Compound  Space group  experimental value  Functional  Volume [Å³ per atom]
Sn2GeSi  No. 160  -  DFT (PBEsol)  27.6
CuSi2N3  No. 36  -  DFT (r2SCAN)  10.5
Cd4Se3S  No. 215  -  Stillinger-Weber (force field)  26.9
spinel cadmium indate  No. 227  volume = 13.75 Å³/atom (diffraction)  DFT (PBE)  14.5